Compound & Space group & System & experiment & Theory & Remark & Result \\
\hline
tetragonal LiCd$_2$InTe$_4$ & I-42m, No. 121 & - & - & r2SCAN & - & E$_f$ -0.68 eV atom⁻¹ \\
Pb4SiGe3 & R3m & - & - & r2SCAN+rVV10 & - & electronic DOS in a window of about ±0.2 eV centered on the Fermi energy 0.360 states/eV per atom \\
cubic Rb$_2$CaMgF$_6$ & Fm-3m, No. 225 & - & - & PBEsol & without LO-TO splitting & maximum zone-center phonon frequency (no LO-TO splitting) 470 cm⁻¹ \\
WC-type MoP & - & - & - & r2SCAN & - & electronic DOS in a window of about ±0.2 eV centered on the Fermi energy 0.376 states/eV per atom; mean Fermi velocity ⟨v$_F$⟩ 6.367 10⁵ m/s; VRH shear modulus G 146.4 GPa; Young's modulus (Voigt–Reuss–Hill average) 362.3 GPa; single-crystal elastic constant C11 366.5 GPa; single-crystal elastic constant C12 122.1 GPa \\
orthorhombic Ti$_3$S & Cmcm, No. 63 & - & - & MACE-MPA-0 (machine-learned potential) & - & E$_f$ -0.84 eV atom⁻¹ \\
CdZn4S2Te3 & R3m & +0.8% biaxial strain in the (10-10) plane & - & Stillinger-Weber (force field) & without LO-TO splitting & maximum zone-center phonon frequency (no LO-TO splitting) 413 cm⁻¹ \\
Ba2FeO3 & Immm & - & - & HSE06 & doubtful & frequency of the lowest Γ-point optical mode (negative values denote imaginary frequencies) 75.12 cm⁻¹ \\
tetragonal ordered Ti$_{1.5}$Hf$_{0.5}$Cu & P4/mmm, No. 123 & - & - & PBEsol & - & frequency of the lowest Γ-point optical mode (negative values denote imaginary frequencies) 88.23 cm⁻¹ \\
monoclinic HfPdSi & C2/m, No. 12 & - & - & PBEsol & - & bulk modulus K 183 GPa \\
orthorhombic SrZnO$_2$ & Cmcm, No. 63 & - & - & PBEsol+D3(BJ) & doubtful: it includes the strain energy of another functional's geometry & E$_f$ -2.25 eV atom⁻¹ \\
orthorhombic Hf$_2$ZrGa$_3$ & Cmmm, No. 65 & - & - & r2SCAN+rVV10 & doubtful: it includes the strain energy of another functional's geometry & E$_f$ -0.51 eV atom⁻¹ \\
rhombohedral Hg$_3$Zn$_2$Se$_2$Te$_3$ & R3m, No. 160 & - & - & PBEsol & without LO-TO splitting & maximum zone-center phonon frequency (no LO-TO splitting) 212 cm⁻¹ \\
trigonal CaMg$_2$Bi$_2$ & P-3m1, No. 164 & - & - & rSCAN & - & calculated band gap 1.06 eV \\
orthorhombic KZnAuSe$_2$ & Cmme, No. 67 & - & - & HSE06 & - & mean atomic volume 27.7 A^3/atom \\
Ti3AuAl2 & P4/mmm & on the lattice of Ti3CuAl2 & - & PBEsol & - & ρλ product along [001] 18.18 10⁻¹⁶ Ω m² \\
orthorhombic CaAl & Cmcm, No. 63 & lattice fixed to that of SrAl & - & MS1 & doubtful: it relaxed to a cell whose proportions differ from the given one's by over 8% & electronic DOS in a window of about ±0.2 eV centered on the Fermi energy 0.543 states/eV per atom; mean Fermi velocity ⟨v$_F$⟩ 5.681 10⁵ m/s \\
RhPt2Zn & Cmmm & -3% biaxial strain in the (001) plane & - & LDA & - & frequency of the lowest Γ-point optical mode (negative values denote imaginary frequencies) 71.72 cm⁻¹ \\
orthorhombic SrB$_2$O$_4$ & Cccm, No. 66 & lattice fixed to that of CaB$_2$O$_4$ & - & B3LYP & - & calculated band gap 7.74 eV \\
zinc-blende GaN & F-43m, No. 216 & biaxially strained by -2.4% in the (001) plane, cell otherwise fixed & unstrained GaN (zincblende, F-43m): band gap = 3.3 eV (0 K, direct) & r2SCAN & - & calculated direct band gap 2.404 eV \\
trigonal Ti$_5$NbC$_3$N$_3$ & P3m1, No. 156 & - & - & AM05 & - & mean atomic volume 9.8 A^3/atom \\
cubic CoZnSb & F-43m, No. 216 & - & - & r2SCAN & - & electronic DOS in a window of about ±0.2 eV centered on the Fermi energy 0.694 states/eV per atom; mean Fermi velocity ⟨v$_F$⟩ 5.722 10⁵ m/s; Drude plasma energy ħω_p averaged over directions 6.166 eV; product of resistivity and electron mean free path, averaged over directions 7.870 10⁻¹⁶ Ω m² \\
hexagonal Ni$_3$Ge & P6$_3$/mmc, No. 194 & - & - & LDA & - & mean atomic volume 10.6 A^3/atom \\
orthorhombic ordered Si$_{0.5}$Ge$_{0.5}$ & Pmma, No. 51 & +3% (010) biaxial strain & Si0.5Ge0.5 (alloy, amorphous): optical gap = 1.43 eV (film, hydrogenated a-Si,Ge:H, about 50 at.% Ge, magnetron sputtered, Tauc plot) & revM11 & - & calculated band gap 4.18 eV \\
tetragonal CoAlGe & P4/nmm, No. 129 & +2% (110) biaxial strain & - & r2SCAN+SOC & - & electronic DOS in a window of about ±0.2 eV centered on the Fermi energy 0.338 states/eV per atom; maximum site-projected spin moment 0.665 μB; magnitude of the largest atomic orbital magnetic moment 0.026 μB \\
tetragonal scheelite BiVO$_4$ & I4$_1$/a, No. 88 & -1% axial strain in the [001] direction & - & LDA & - & calculated direct band gap 2.084 eV \\
cubic AgCuSi & F-43m, No. 216 & - & - & HSE06 & - & calculated band gap 0.00 eV \\
antiperovskite Co$_4$N & - & -3% (111) biaxial strain & Co4N (Pm-3m): ordered moment = 1.75 μB (film, for Co, 17 K, polarised neutron reflectivity at 0.5 T) & PBEsol & - & electronic DOS in a window of about ±0.2 eV centered on the Fermi energy 1.286 states/eV per atom; DOS spin polarization near E$_F$ -71.14 %; maximum site-projected spin moment 1.916 μB; strain energy 21.05 meV/atom; average in-plane stress (σ$_{xx}$ + σ$_{yy}$)/2 (tensile > 0) -11.68 GPa \\
PbAl2ZrO6 & P-3m1 & - & - & PBEsol & doubtful & mean high-frequency relative permittivity 5.381; n$_∞$ (orientational average) 2.320 \\
Mg6TiO8 & Fm-3m & +1.5% uniaxial strain along [001] & - & SevenNet-0 (machine-learned potential) & without LO-TO splitting & maximum zone-center phonon frequency (no LO-TO splitting) 611 cm⁻¹ \\
orthorhombic Zr$_2$MgIn & Pmmm, No. 47 & - & - & HISS & - & calculated band gap 0.00 eV \\
cubic In$_4$AsBi$_3$ & P-43m, No. 215 & - & - & PBEsol & - & VRH shear modulus G 15.31 GPa; Young's modulus (Voigt–Reuss–Hill average) 40.66 GPa; single-crystal elastic constant C11 53.68 GPa; single-crystal elastic constant C12 32.32 GPa; single-crystal elastic constant C44 19.48 GPa; Poisson's ratio from the Hill-averaged bulk and shear moduli 0.328 \\
tetragonal Ti$_4$Pt$_4$PbSi$_3$ & I-42m, No. 121 & - & - & PET-OMAD-S (machine-learned potential) & - & mean atomic volume 17.5 A^3/atom \\